Computed values

TaMo5 in P2/m, #10, uniaxial strain ε = +1.5% along [010] / SevenNet-l3i5 (machine-learned potential) / volume: 16 Å³ per atom
MoAg in Cmmm, #65 / MACE-MPA-0 (machine-learned potential) / lowest optical phonon at the zone centre (negative if imaginary): 81.49 cm⁻¹
Pb3SSe2 in Immm, #71 / PBEsol / elastic Debye temperature: 213.3 K
W in Im-3m / GFN1-xTB (tight binding) / volume: 17 Å³ per atom; vs observed: volume 15.85 Å³/atom (298 K, diffraction)
SiGe3 in P-6m2, +1% uniaxial strain along [1-100] / PBEsol (remark: doubtful: the gap is so narrow that the bands may be crossed or inverted) / computed smallest direct gap: 0.138 eV
VH in Fm-3m, on the lattice of CoH / MACE-MPA-0 (machine-learned potential) (remark: without LO-TO splitting) / highest zone-center phonon: 1480 cm⁻¹
AlB5As6 in Amm2, #38 / PET-OMat-S+D3(BJ) (machine-learned potential) / volume: 20 Å³ per atom
Sn3SiO8 in R-3, #148, at the lattice parameters of Sn3GeO8 / r2SCAN / computed band gap: 1.1 eV
AuAg2Cu2In7 in P2, #3, -3% (001) biaxial strain, out-of-plane dimension fixed / r2SCAN+D3(BJ) / computed band gap: 0.0 eV
LiIrAu in Imma, #74, uniaxial strain ε = -1.2% along [100] / PBEsol (remark: doubtful) / energy relative to the unstrained cell: 2.083 meV/atom
Pb2P2S7 in C2, #5 / PBEsol / hole mass (harmonic mean over directions): 1.121 m_e
In2GaAlAs4 in Pm, #6, under biaxial strain of -1.5% in the (100) plane / PBE / longest distance from Al to its first shell of neighbours: 2.512 Å / strain normal to the (100) plane: 0.718 %
TeI2 in P42/mnm, #136 / rev-vdW-DF2 / electron effective mass: 0.42 electron masses
CuPtInPb in F-43m, on the lattice of LiPtInPb / PBEsol / computed band gap: 0.0 eV
InGaAl2N4 in P-42m, #111, under biaxial strain of +0.5% in the (001) plane / PBEsol / volume: 12 Å³ per atom
WSeS in P-6m2, #187, uniaxial strain ε = -1.5% along [11-20] / GFN1-xTB (tight binding) / computed band gap: 1.0 eV; vs observed: WSeS (P3m1): optical gap 1.84 eV (film, 1 layer, photoluminescence band centre)